PET-OMAD-S (machine-learned potential) gives orthorhombic Cu$_2$GaSr$_2$ (space group Immm, orthorhombic) (remark: without LO-TO splitting) a highest optical phonon frequency at Γ of 209 cm-1. PBEsol gives NiCuTe (space group F-43m) an elastic-constant Debye temperature T$_D$ of 217.2 K. As measured, ZrS2 (P-3m1) has a bulk modulus of 32.7 GPa (powder, synchrotron XRD without pressure medium). r2SCAN predicts that monoclinic zirconium disulfide (ZrS$_2$) (space group P2$_1$/m, monoclinic) has a bulk modulus B$_0$ of 81 GPa. Experimentally, Sb2Se2Te (R3m) has a volume of 28.79 Å³/atom (diffraction). SevenNet-l3i5+D3(BJ) (machine-learned potential) gives rhombohedral Sb$_2$Se$_2$Te (space group R3m, rhombohedral) an atomic volume of 27.7 Å³ per atom. HLE17 predicts that tetragonal Mg$_3$Se$_5$Zn$_2$ (space group I$\bar{4}$m2, tetragonal) has a computed smallest valence-to-conduction band gap at the same k-point of 2.879 eV. rVV10 predicts that rhombohedral SeSn$_2$Te$_3$Zn$_2$ (space group R3m, rhombohedral) has an electronic density of states near the Fermi level (within about 0.2 eV) of 0.090 states/eV per atom. LDA gives orthorhombic InO$_7$TaY$_2$ (space group Ama2, orthorhombic) an electron effective mass m* of 0.55 m_e. r2SCAN+rVV10 gives ZnSc2O (space group R3m) (on the lattice of MgSc2O) an electronic density of states near the Fermi level (within about 0.2 eV) of 0.803 states/eV per atom and an average v$_F$ of 2.553 10⁵ m/s. rVV10 gives monoclinic Co$_4$Fe$_6$NiPd (space group C2/m, monoclinic) an electronic density of states near the Fermi level (within about 0.4 eV) of 0.990 states/eV per atom, a spin polarization P close to the Fermi level of -60.70 % and a maximum local spin moment of 2.699 μ_B. LDA gives rhombohedral CaMgSe$_2$ (space group R3m, rhombohedral) an electron effective mass m* of 0.73 m_e. PBEsol gives orthorhombic Co$_2$Mg$_6$Ni$_3$Rh (space group Immm, orthorhombic) ((001)-plane biaxial strain: +1%) an electronic density of states near the Fermi level (within about 0.4 eV) of 0.939 states/eV per atom, a total energy per atom referenced to zero strain of 1.833 meV atom⁻¹ and an average in-plane stress (tensile positive) of 2.079 GPa. PBEsol+DMFT predicts that HfTiIn (space group P4/nmm) has a computed band gap of 0.00 eV. GAM predicts that rhombohedral vanadium(III) sulfide (V$_2$S$_3$) (space group R$\bar{3}$c, rhombohedral) (at p = 2 GPa) has an electronic density of states near the Fermi level (within about 0.2 eV) of 0.873 states/eV per atom. MS0 predicts that Ca2LaAlN (space group P4/mmm) has an atomic volume of 24.9 Å³ per atom. PBE0 predicts that orthorhombic Br$_2$Cl$_2$GeNa$_2$ (space group Cmmm, orthorhombic) ([010] axis strained uniaxially by +2%) has a computed smallest valence-to-conduction band gap at the same k-point of 4.563 eV. r2SCAN gives orthorhombic Ba$_2$Bi$_3$PZn$_4$ (space group C222, orthorhombic) ((001) biaxial strain, ε$_∥$ = +3%, ε$_⊥$ = 0) (remark: doubtful) an electronic density of states near the Fermi level (within about 0.2 eV) of 0.243 states/eV per atom and a total energy per atom referenced to zero strain of 15.95 meV atom⁻¹. rSCAN gives rhombohedral BaLaO$_6$RuSr (space group R3, rhombohedral) (remark: not the ground state; doubtful: it includes the strain energy of another functional's geometry) an energy relative to the composition-weighted average of Ba$_2$LaRuO$_6$ and Sr$_2$LaRuO$_6$ in their R$\bar{3}$ forms of 8.219 meV atom⁻¹. GAM gives hexagonal AlRbSi (space group P$\bar{6}$m2, hexagonal) a hole conductivity effective mass (directional harmonic mean) of 0.275 m_e, a modulus of rigidity (Hill average) of 23.08 GPa, a Young's modulus (Voigt–Reuss–Hill average) of 56.14 GPa, a c$_{11}$ of 105.1 GPa and a c$_{12}$ of 29.82 GPa. PBEsol predicts that tetragonal AlCGaLaMn$_2$ (space group P4mm, tetragonal) has an a of 3.917 Å, a length of lattice vector c of 5.697 Å, a density of 6.793 g/cm3 and a nearest-neighbor distance averaged over all atoms of 2.271 Å. r2SCAN+SOC predicts that orthorhombic Ag$_3$La$_2$Pt$_4$Zn (space group C222, orthorhombic) has an electronic density of states near the Fermi level (within about 0.2 eV) of 0.354 states/eV per atom. rVV10 gives TeSe2 (space group C2) (+1.6% uniaxial strain along [010], other dimensions held) (remark: doubtful: it relaxed to a cell whose proportions differ from the given one's by over 8%) a computed band gap of 0.39 eV. r2SCAN predicts that YHfGa6 (space group P4/mmm) has a basal-plane ρ$_e$-ph at 300 K of 16.15 micro-ohm cm, a phonon-induced electrical resistivity in the c direction at 300 K of 15.19 micro-ohm cm, an e-ph coupling constant of 0.445 and an electronic mean free path ℓ at 300 K of 9.631 nm. r2SCAN gives La3Y3In3Mg2Al (space group Imm2) a density of 5.393 g/cm3, a nearest-neighbor distance averaged over all atoms of 3.254 Å, an a of 5.420 Å, a b of 16.36 Å, a length of lattice vector c of 7.663 Å and an average of the 14 shortest interatomic distances from the In site of 3.552 Å. PBEsol gives LaCoH6 (space group R-3m) (-1% biaxial strain in the (0001) plane) a total energy per atom referenced to zero strain of 1.027 meV atom⁻¹ and an average in-plane stress (tensile positive) of -1.827 GPa.